r2SCAN+rVV10 run on orthorhombic ZrSc2O (Cmmm, No. 65) finished: volume = 17.4 Å³/atom
DFT-LDA run on stannite-type SnHgCu2Se4, [110] axis strained uniaxially by +1.5% finished: volume = 23.7 Å³/atom; vs lab value: unstrained SnHgCu2Se4 (I-42m): volume = 24.25 Å³/atom (diffraction)
r2SCAN+D3(BJ) run on TaTi3S4Se4 (P3m1) finished: volume = 20.7 Å³/atom
r2SCAN meta-GGA run on cubic AuNb3 (Pm-3n, No. 223) finished: volume = 17.7 Å³/atom; vs lab value: volume = 17.73 Å³/atom (diffraction)